calcite-type ZnCO₃ (-2% biaxial strain in the (10-10) plane) was studied in PET-OMat-S (machine-learned potential), where its V/N equals 9.6 Å^3/atom. In experiments on unstrained ZnCO3 (R-3c), the volume is 9.39 Å³/atom (diffraction).